Computed values

Compound & Symmetry & experiment & Functional & Result \\
\hline
K3Ca2US6 & C2/m & - & r²SCAN+rVV10 & site-resolved magnetic moment (U) 1.20 Bohr magnetons \\
Ba$_{2}$B$_{5}$O$_{9}$(OH) & #14 & volume 11.64 Å³/atom (293 K, diffraction) & DFT-r2SCAN & mean atomic volume 12 Å³/atom \\
C$_{8}$H$_{5}$CoKO$_{5}$ & #15 & - & r²SCAN+rVV10 & convex hull distance ΔE$_{hull}$ 154 meV/atom; E$_{coh}$ 5.34 eV/atom; calculated density 2.16 g cm⁻³ \\
AgIn4SnSe8 & R3m & - & r²SCAN+rVV10 & free-carrier plasma energy without interband screening 2.10 eV; minimum unscreened plasma energy over polarizations 1.96 eV; lowest plasmon energy ħω_pl 15.48 eV; interband absorption onset energy 0.44 eV; α$_{s}$ (opaque sample) 74 %; visible light transmission (VLT) through a 10 nm film 63 % \\
C18H12F4MnN2O6 & P-1 & - & r²SCAN+rVV10 & elastic stiffness constant C$_{45}$ 13.0 GPa; elastic stiffness constant C$_{46}$ -0.3 GPa; elastic stiffness constant C$_{56}$ 0.7 GPa \\
Na$_{2}$BiAcF$_{8}$ & #47 & - & DFT-r2SCAN & convex hull distance ΔE$_{hull}$ 44 meV/atom; E$_{coh}$ 4.60 eV/atom; calculated density 5.78 g cm⁻³; E$_{form}$ (SOC) -3.303 eV/atom \\
CaIn$_{2}$F$_{8}$ & #12 & - & DFT-r2SCAN & enthalpy of formation -3.2 eV/atom \\
FePt$_{9}$In$_{2}$ & #123 & - & DFT-r2SCAN & enthalpy of formation -0.4 eV/atom \\
Sr$_{5}$Ir$_{2}$Zn$_{5}$ & #12 & - & DFT-r2SCAN & ε$_{1}$ at 633 nm -2.4; dielectric loss factor ε″ at 633 nm wavelength 12 \\
Ag$_{4}$GeTe$_{3}$ & #9 & - & r²SCAN+rVV10 & energy spacing of the two uppermost valence bands 0.09 eV \\
Y3Rh2PtZn3 & P-62m & - & DFT-r2SCAN & average Bader charge of Y 1.67 e; average Bader charge of Rh -1.67 e; average Bader charge of Pt -1.55 e; average Bader charge of Zn -0.04 e \\
Li$_{6}$CdPb & #166 & - & DFT-r2SCAN & free-carrier plasma energy without interband screening 5.20 eV; minimum unscreened plasma energy over polarizations 4.57 eV; lowest plasmon energy ħω_pl 8.92 eV; plasmonic FOM (−Re ε/Im ε) at 633 nm 1.6; α$_{s}$ (opaque sample) 31 %; visible light transmission (VLT) through a 10 nm film 60 % \\